TaWSi4 [C2/m], Zr(Ta), 1/6 substitution / DFT-PBE / density of states within about 0.4 eV of the Fermi level: 0.255 states/eV per atom
WSiC2 [P63mc], neutral Si vacancy, 32-atom cell / RPBE / density of states within about 0.4 eV of the Fermi level: 0.364 states/eV per atom
Fe3CoB2 [Fmm2], biaxial ε∥ = +1.6% on (010) ≡ {110}_tet / r²SCAN+rVV10 / density of states within about 0.4 eV of the Fermi level: 0.550 states/eV per atom / spin polarisation near the Fermi level: -42.94 % / largest spin moment on one atom: 2.329 μB
ordered Si2.5Ge0.5C2 [Cm] / DFT-r2SCAN / density of states within about 0.4 eV of the Fermi level: 0.092 states/eV per atom
Ta2VC3 [P-3m1] / DFT-PBE / density of states within about 0.4 eV of the Fermi level: 0.422 states/eV per atom
ordered Si0.5Sn0.5 [P3m1], Mg(Si) (site 1 of 6), x_Mg = 5.56% / DFT (LDA) (remark: doubtful: the cell isn't fully relaxed) / density of states within about 0.4 eV of the Fermi level: 0.207 states/eV per atom
Au [Fm-3m] / DFT-PBE / density of states within about 0.4 eV of the Fermi level: 0.312 states/eV per atom / Drude plasma energy (mean over directions): 8.765 eV / resistivity times mean free path, ρλ (mean over directions): 8.633 10⁻¹⁶ Ω m²; vs expt.: plasma energy = 8.45 eV (Drude fit to optical data)
IrPdSi2 [Pmn21], Zn(Pd), x_Zn = 25% / WC / density of states within about 0.4 eV of the Fermi level: 0.280 states/eV per atom
NiPd [P-3m1], Cu substituting for Pd (next to 3 Ni and 9 Pd), 16.7% Cu / AM05 / density of states within about 0.4 eV of the Fermi level: 1.465 states/eV per atom / spin polarisation near the Fermi level: -50.75 % / net spin moment of the cell: 4.939 μB / largest spin moment on one atom: 0.773 μB
TiNbSi2 [Immm], As(Si), ε_biaxial = +0.5%, strain plane (001) in the ordered-cell basis, As doping level 25% / PBEsol+SOC / density of states within about 0.4 eV of the Fermi level: 0.524 states/eV per atom
Pt5InP [P4/mmm], Ag(In), 1/4 substitution / DFT-PBE / density of states within about 0.4 eV of the Fermi level: 0.326 states/eV per atom
geversite (PtSb2) / DFT-r2SCAN / density of states within about 0.4 eV of the Fermi level: 0.138 states/eV per atom